SrCaPb (Pnma): calculated and measured properties

Volume. Calculations give 35.97 Å³/atom with HSE06, 36.44 Å³/atom with PBE, 35.13 Å³/atom with r2SCAN+rVV10, 33.18 Å³/atom with LDA, 34.59 Å³/atom with PBEsol, 34.86 Å³/atom with optB86b-vdW, 36.82 Å³/atom with SevenNet-0 (machine-learned potential), 33.51 Å³/atom with HSE06+D3, 36.42 Å³/atom with PET-OMat-S (machine-learned potential) and 35.67 Å³/atom with r²SCAN. In the lab it is 35.84 Å³/atom (diffraction).